At the DFT (r2SCAN) level, the (11-20) Fe3Ge2 surface (P-6m2) (7.9 Å film) (remark: doubtful: it includes the strain energy of another functional's geometry) shows a surface energy of 1.5 J/m².
At the DFT (PBE) level, BaTeO4 (I41/a) shows an electron effective mass of 0.51 electron masses.
According to DFT (PBE), ordered Ta0.5Nb0.5Te4 (P422) has a lattice constant a of 6.630 Å, a lattice constant c of 6.952 Å, a density of 7.035 g/cm³, a mean distance to the nearest neighbour of 2.904 Å and a shortest distance between two atoms of 2.904 Å.
At the DFT (PBEsol) level, the (100) ordered Hf0.5Ti0.5O2 surface (C2/m) (15.1 Å film) shows a mean distance to the nearest neighbour of 1.941 Å, a distance between the film's outermost nuclei of 13.50 Å and a shortest distance between two atoms of 1.877 Å.
At the DFT (LDA) level, the (010) TiCoNi2Si2 surface (Pmc21) (20.5 Å film) shows a work function of 4.3 eV.
According to SevenNet-l3i5 (machine-learned potential), the (100) ordered Mg0.6Zn0.4O surface (C2/m) (8.7 Å film) has a surface energy of 2.3 J/m².
According to DFT (PBEsol), the neutral N self-interstitial in AlN (under -0.5% of biaxial strain in the (0001) plane, 36-atom cell, N-rich) has a formation energy of 4.7 eV.
At the DFT (LDA) level, the neutral In self-interstitial in ordered In0.25Ga0.75Se (P3m1) (32-atom cell, from the pure elements) (remark: doubtful: it includes the strain energy of another functional's geometry) shows a formation energy of 1.4 eV.
At the DFT (PBE) level, the (11-20) HgZnBiBr surface (P3m1) (4.7 Å film) shows an ionization energy of 5.1 eV.
According to DFT (r2SCAN), N substituting for O in alpha-LiGaO2 (R-3m) (1 in 14) has a net spin moment of the cell of 1 μB and a largest spin moment on one atom of 0.529 μB.
According to DFT (PBEsol), Cu replacing Ni in PtNiF4 (Cmmm) (1 in 4) has a lattice constant a of 6.807 Å, a lattice constant b of 7.031 Å, a lattice constant c of 3.164 Å, a mean distance from the doped site to its 6 nearest neighbours of 2.062 Å and a change in volume per atom of 0.236 %.
According to DFT (PBE), the (10-11) surface of GeP3 (R-3m) (10.3 Å film) has a theoretical band gap of 0.0 eV.
According to DFT (r2SCAN), the (0001) Pt2Si3 surface (P63/mmc) (6.0 Å film) has a work function of 4.3 eV.
According to PBE+D3(BJ), a two-dimensional crystal of Hf2TaS2Se4 (Cm) (1 layer) has a density of states within about 0.2 eV of the Fermi level of 0.310 states/eV per atom.
At the DFT (r2SCAN) level, the (11-20) α-Hf surface (8.0 Å film) (remark: doubtful) shows a density of states within about 0.2 eV of the Fermi level of 0.608 states/eV per atom.
According to PET-MAD-S 1.6 (machine-learned potential), SiC (Pm) has a formation energy of 0.4 eV per atom. In experiments on SiC (cubic, beta, F-43m), the formation enthalpy is -65.3 kJ/mol (298.15 K).
According to SevenNet-0 (machine-learned potential), ordered W0.5Mo0.5Si2 (C2/m) has a shear modulus (Hill average) of 58.11 GPa and a Young's modulus (Hill average) of 159.8 GPa.
At the MACE-MPA-0+D3(BJ) (machine-learned potential) level, BiSbSeTe2 (C2/m) shows a lowest optical phonon at the zone centre (negative if imaginary) of 42.38 cm⁻¹.
According to PBE+D2, a two-dimensional crystal of NbOBrI (C2) (1 layer) has an ionization energy of 5.5 eV.
At the DFT (PBEsol) level, the (001) Na3AsS4 surface (I-43m) (10.5 Å film) shows an ionization energy of 6.0 eV.
At the r2SCAN+D3(BJ) level, a two-dimensional crystal of 4H-GaSe (2 layers) shows a mean distance to the nearest neighbour of 2.443 Å, a height between the outermost atoms of 12.77 Å and a mean spacing of the layers of 8.023 Å.
According to revPBE, the (010) Na2MnCl4 surface (Pbam) (5.9 Å film) has a magnetic moment of 0.7 μB per atom.
According to PW91, the (0001) facet of low quartz (SiO2) (9.1 Å film) has a theoretical smallest direct gap of 3.799 eV. As measured, bulk SiO2 (P42/mnm) has an optical gap of 8.75 eV (single crystal, 290 K, optical absorption threshold).
According to DFT (r2SCAN), TaNbN (P31m) has a formation energy of -1.1 eV per atom.